Simulation summary

Task: estimate the BEEF-vdW result for Ag3TlGa2Se6 [C2/m].
Answer: E_form -0.22 eV atom⁻¹

Q: What does LDA+U give for Y2MnZrS6 [R3] (spins parallel)?
A: The net magnetization is 0.50 Bohr magnetons per atom.

Q: What does WC give for SrNi2P2 [I4/mmm] (+2.4% biaxial strain in the (110) plane, other dimensions held)?
A: The DOS within ~0.2 eV of EF is 0.639 states/eV per atom.

Q: What does HSE06+D3 give for Kr [P63/mmc] (at 1 GPa)?
A: The calculated smallest direct gap is 8.753 eV and the harmonic mean of the directional hole effective masses is 1.882 m_e.
Experimentally, Kr (Fm-3m) at ambient pressure has a band gap of 11.6 eV (exciton series limit in absorption and reflection).

Q: What does r2SCAN meta-GGA give for Mo2As3 [C2/m] (+0.8% biaxial strain in the (001) plane)?
A: The lattice parameter a is 13.52 Å, the b-axis lattice constant is 3.300 Å, the c lattice constant is 9.675 Å, the ρ_calc is 7.843 g/cc, the average nearest-neighbor distance ⟨dNN⟩ is 2.514 Å and the shortest Mo–neighbor distance in the first coordination shell is 2.523 Å.
Experimentally, Mo2As3 (C2/m) has b = 3.235, c = 9.643 Å (quoted from ICSD 43184, on the paper's own axes).

Q: What does DFT (PBEsol) give for eta-AuSn4 [Ccce]?
A: The E_form is -0.13 eV atom⁻¹.
Experimentally, AuSn4 (Aea2) has a formation enthalpy of -39.5 kJ/mol, or -0.08188 eV/atom (solution calorimetry).

Task: estimate the DFT (PBEsol) result for BaSrIn2P2 [P-3m1].
Answer: cell volume per atom 28.4 Å3/atom

Q: What does MN12-SX give for LaSeCl [Pnma]?
A: The calculated smallest direct gap is 2.199 eV.